Simulation summary

| Compound | Symmetry | Case | experiment | Functional | Result |
|---|---|---|---|---|---|
| rock-salt AlN | - | - | AlN (F-43m): smallest direct gap = 5.93 eV (film, spectroscopic ellipsometry) | hybrid DFT (HSE06) | calculated smallest direct gap 7.155 eV |
| zinc-blende ZnTe | - | (001)-plane biaxial strain: +0.5% | - | DFT (PBE) | energy relative to the unstrained cell 0.225 meV/atom; mean in-plane stress, positive in tension 0.305 GPa |
| orthorhombic LiCo2Ga3O8 | Pmna | - | - | DFT (r2SCAN) | calculated gap between filled and empty bands at the mesh's k-points, which can be wider than the band gap (0 if under 0.1 eV) 1.18 eV |
| monoclinic Ge7C | C2/m | - | - | DFT (PBEsol) | density of states within about 0.4 eV of the Fermi level 0.121 states/eV per atom |
| trigonal Ge2SbAsS5 | P3m1 | - | - | HSE06@PBE | calculated band gap 0.76 eV |
| hexagonal HfTaN2 | P-6m2 | - | - | DFT-LDA | density of states within about 0.2 eV of the Fermi level 0.312 states/eV per atom; mean Fermi velocity 5.058 10⁵ m/s |
| alpha-Ga4GeO8 | - | - | - | DFT (PBEsol) | hole mass (harmonic mean over directions) 3.087 m_e |
| orthorhombic MoRuN2 | Cmc2_1 | (001)-plane biaxial strain: -2% | - | DFT (PBEsol) | density of states within about 0.4 eV of the Fermi level 0.529 states/eV per atom |